First-principles data

When Ba3GeS5 (Pnma) is measured, the volume is 27.49 Å³/atom (296 K, diffraction). According to DFT (r2SCAN), Ba3GeS5 (space group No. 62) has a volume of 28 Å³/atom. At the optB86b-vdW level, vacancy-ordered double perovskite Br6Rb2Te shows a volume of 34 Å³/atom.